DFT results

PBEsol+D3(BJ) predicts that KTlF4 (I4/mcm) has a computed E_g of 2.40 eV.

HSE06@PBE predicts that Ge₂SSe (#11) has a computed E_g of 1.51 eV. Measurements on Ge2SSe (alloy, Pnma) find a band gap of 1.38 eV (polarised absorption and photoreflectance).